## WHf3O8 [P-6m2]
rVV10 results
lowest zone-center optical phonon frequency (negative if imaginary): -45.78 cm-1

## SrAs3 (strontium triarsenide) [C2/m], at the lattice parameters of BaAs3
r²SCAN results
lowest zone-center optical phonon frequency (negative if imaginary): 46.55 cm-1

## Ba3SSe2 [P-3m1]
r²SCAN results
calculated minimum direct band gap: 2.594 eV

## Au3Cd [Pm-3m]
r²SCAN results
a: 4.163 Å
crystal density: 16.19 g/cm3
mean distance to the closest neighbouring atom: 2.944 Å

## AlLaF6 [Fm-3m]
HSE06 results
average volume per atom: 17.7 Å^3/atom

## CdSnGeZnO4 [Pm]
MACE-MPA-0 (machine-learned potential) results
formation energy per atom: -1.29 eV per atom

## WZr5 [C2/m], at the lattice parameters of Ta5W
OFR2 results
DOS near EF (about ±0.2 eV): 1.198 states/eV per atom

## V2ZrHfGe2 [P4mm]
WC results
DOS near EF (about ±0.4 eV): 0.491 states/eV per atom

## Ba2Te2SeS [P1]
PBEsol results
formation energy per atom: -1.28 eV per atom

## Cu3AsS4 [P-43m], (001) plane strained biaxially by +2.4%, remaining dimensions unchanged
r²SCAN results
remark: without LO-TO splitting
ω_max(Γ): 303 cm-1

## Zn2AgZr3 [P4/mmm]
HISS results
DOS near EF (about ±0.2 eV): 0.569 states/eV per atom

## Cd3PbSe4 [R3m]
PBEsol results
harmonic mean of the directional hole effective masses: 0.708 m0

## Au4MnHf [C2/m], shear strain of +3% between the [010] and [100] directions
HSE06 results
DOS near EF (about ±0.2 eV): 0.274 states/eV per atom
spin polarisation of the electronic states near the Fermi level: 14.18 %
highest spin moment of any atom: 4.538 μ_B
E_strained − E_unstrained: 3.830 meV per atom
shear component of the stress tensor: 2.246 GPa

## InRb3H6 [Fm-3m]
r²SCAN results
crystal density: 3.233 g/cm3
mean distance to the closest neighbouring atom: 2.284 Å
a: 9.186 Å
mean bond length between the In site and its 6 nearest neighbours: 1.952 Å

## CrNi2S4 [I-42m]
HSE06 results
DOS near EF (about ±0.4 eV): 0.578 states/eV per atom

## Al2AgLiTe4 [I-42m]
BEEF-vdW results
me*: 0.17 m0

## Lu2Se3 (lutetium(III) selenide) [P21/m]
SevenNet-l3i5+D3(BJ) (machine-learned potential) results
average volume per atom: 24.3 Å^3/atom

## ScIn2AlN4 [Cmmm], -2% uniaxial strain along [001]
revTPSS results
calculated band gap Eg: 1.01 eV

## AuCuLu10 [I4/mmm], under uniaxial strain of -1.2% in the [001] direction
r²SCAN results
a: 4.843 Å
unit-cell edge length c: 27.03 Å
crystal density: 10.53 g/cm3
mean distance to the closest neighbouring atom: 3.194 Å
minimum distance from Au to its nearest neighbors: 2.968 Å
longest Au–neighbour distance in the first coordination sphere: 2.968 Å

## Ag2ZrSr [P4/mmm]
r2SCAN+SOC results
average volume per atom: 24.2 Å^3/atom

## Ga2MgGeO6 [R3], at the lattice parameters of MgGa2SnO6
PBEsol results
static relative permittivity: 16.6

## AlGa2BAs4 [P-42m]
LDA results
transverse wave speed cT in a polycrystalline solid: 3.260 km/s
elastic-constant Debye temperature TD: 399.1 K

## Nb3Si2 [P4/mbm]
optB88-vdW results
DOS near EF (about ±0.4 eV): 0.598 states/eV per atom

## KBiS2 (potassium bismuth sulfide) [P-3m1]
HSE06 results
calculated minimum direct band gap: 2.458 eV
median energy of optical transitions: 4.921 eV
measured: KBiS2 (alloy, Fm-3m): band gap 1.23 eV (diffuse reflectance)

## NbSi4C5 [I-4]
vdW-DF3-opt1 results
formation energy per atom: -0.01 eV per atom

## NbKS2 [P-6m2]
WC results
harmonic mean of the directional hole effective masses: 0.513 m0

## MgSnF6 (magnesium hexafluorostannate) [P312]
PBEsol results
lowest zone-center optical phonon frequency (negative if imaginary): 123.6 cm-1
mean high-frequency relative permittivity: 2.217
n∞ (orientational average): 1.489
optical anisotropy Δn (ne − no): 0.009

## Ti3C2N [P-3m1], +2.4% uniaxial strain along [1-100], other dimensions held
SevenNet-l3i5 (machine-learned potential) results
lowest zone-center optical phonon frequency (negative if imaginary): 164.8 cm-1

## Ga2ZnCuLa [I-4m2]
PET-OMat-S (machine-learned potential) results
formation energy per atom: -0.48 eV per atom

## NiHf2 [I4/mcm]
SCAN+rVV10 results
DOS near EF (about ±0.2 eV): 0.876 states/eV per atom

## TaTi5 [P-62m]
r²SCAN results
formation energy per atom: 0.06 eV per atom

## RhIr [I41/amd]
rev-vdW-DF2 results
average volume per atom: 14.1 Å^3/atom